Computed values

[vdW-DF] cubic Ga3AlN4 (P-43m, cubic), (001) biaxial strain, ε = +1.6%: calculated band-gap energy = 1.93 eV; vs experiment: Ga3AlN4 (alloy, P63mc): band gap 3.95 eV (film, 106 nm, 300 K, spectroscopic ellipsometry)
[PBE+D3] 3C-carborundum (F-43m, cubic), (001) biaxial strain, ε = -1%: calculated band-gap energy = 1.26 eV; vs experiment: unstrained SiC (3C, F-43m): band gap 2.39 eV